DFT results

CO2 in P6222 | PBE+D3 (remark: doubtful: it includes the strain energy of another functional's geometry) | energy relative to the C2 phase: 243.9 meV per atom
Sr2HfFeO6 in Fm-3m, +1.6% biaxial strain in the (001) plane | DFT (LDA) | total magnetic moment per atom: 0.2 μB per atom
intermetallic Fe8Co5Ni3 in P2/m | DFT-PBE | total magnetic moment per atom: 2.0 μB per atom
intermetallic NiFe in Pm-3m, at 5 GPa | EAM (force field) (remark: without LO-TO splitting) | top zone-centre optical mode: 284 cm⁻¹
lanthanum bismuth iron oxide LaBiFe2O6 in R32, -0.8% biaxial strain in the (0001) plane | DFT-PBEsol | strain component in the direction normal to (0001): 0.731 %
cesium bismuth fluoride CsBiF4 in R-3m, +2.25% shear strain between [0001] and [1-100] | PET-OMAD-S (machine-learned potential) | elastic strain energy: 0.559 meV per atom | shearing stress: 0.409 GPa
spinel CuCrTiS4 in Imma | DFT-r2SCAN | unit-cell edge length a: 6.976 Å | unit-cell edge length b: 7.092 Å | c: 9.910 Å | mass per unit volume: 3.952 g cm⁻³ | ⟨dNN⟩: 2.303 Å | minimum first-shell distance around Cu: 2.256 Å; vs experimental value: CuCrTiS4 (spinel, Fd-3m): density 3.93 g/cm³ (X-ray density)
NbMo2CN2 in P-6m2 | DFT-r2SCAN | DOS within ~0.2 eV of EF: 0.276 states/eV per atom
2H-CuInO2 in P63/mmc, +3% uniaxial strain along [0001] | DFT-PBE | cell volume per atom: 15 Å3/atom; vs experimental value: unstrained CuInO2 (R-3m): volume 13.60 Å³/atom (diffraction)
Bi2TeSe in P3m1, +2.25% biaxial strain in the (0001) plane | revPBE+D3(BJ) | cell volume per atom: 31 Å3/atom
tungsten molybdenum oxide W3MoO8 in P-6m2 | r²SCAN+rVV10 | electron effective mass: 0.63 m_0
strontium lead hafnium oxide Sr2PbHf3O9 in P4/mmm, +2.4% shear strain between [100] and [001] | MACE-MPA-0 (machine-learned potential) | elastic strain energy: 1.990 meV per atom | shearing stress: 1.868 GPa
HfSnO4 in Cmmm, +1.2% uniaxial strain along [100] | GW (G₀W₀@PBEsol) | theoretical smallest direct gap: 3.885 eV
intermetallic Mo2AlCu in Pmm2, at 8 GPa | DFT-PBEsol | unit-cell edge length a: 2.652 Å | unit-cell edge length b: 4.352 Å | c: 4.762 Å | mass per unit volume: 8.533 g cm⁻³ | ⟨dNN⟩: 2.570 Å | average Al-site bond length (12 nearest neighbors): 2.693 Å
D03 Fe3Ga | DFT-PBE (remark: without LO-TO splitting) | top zone-centre optical mode: 274 cm⁻¹
intermetallic TiMoIrAg in Pmm2 | PET-OMat-S (machine-learned potential) | enthalpy of formation: -0.1 eV atom⁻¹
indium gallium phosphide InGa5P6 in R3 | GFN1-xTB (tight binding) | Hill shear modulus: 37.32 GPa | Young's modulus E in the Hill approximation: 95.31 GPa | elastic stiffness coefficient c11: 125.4 GPa | elastic stiffness coefficient c12: 49.82 GPa | elastic stiffness coefficient c13: 35.67 GPa | elastic stiffness coefficient c33: 147.7 GPa
copper bismuth selenide CuBiSe2 in Pmmn | vdW-DF-cx | DOS within ~0.2 eV of EF: 0.212 states/eV per atom
WNb2ReS8 in Pmm2, -3% biaxial strain in the (001) plane, other dimensions held | r²SCAN+D3(BJ) | DOS within ~0.4 eV of EF: 0.252 states/eV per atom | elastic strain energy: 18.41 meV per atom | mean biaxial stress (tension positive): -5.580 GPa
orthorhombic Ag2SO4 in Fddd, -3% biaxial strain in the (100) plane | PET-OMAD-S+D3(BJ) (machine-learned potential) | elastic strain energy: 6.690 meV per atom | mean biaxial stress (tension positive): -2.578 GPa
theta-Ga2Cu in P4/mmm | PET-OMat-S (machine-learned potential) | cell volume per atom: 17 Å3/atom; vs experimental value: volume 15.59 Å³/atom (diffraction)
cadmium zinc selenide Cd7ZnSe8 in P3m1 | Stillinger-Weber (force field) | cell volume per atom: 27 Å3/atom
PtLiSb3 in I4mm | PBE+D3(BJ) | mass per unit volume: 9.195 g cm⁻³ | ⟨dNN⟩: 2.793 Å | unit-cell edge length a: 3.530 Å | c: 16.45 Å | average Li-site bond length (9 nearest neighbors): 2.830 Å
Li4ZrS3O in Cmc21, -0.8% uniaxial strain along [100] | DFT-PBE | direction-averaged hole mass mh (harmonic mean): 1.239 m_0 | elastic strain energy: 0.231 meV per atom | σ (uniaxial, tension positive): -0.403 GPa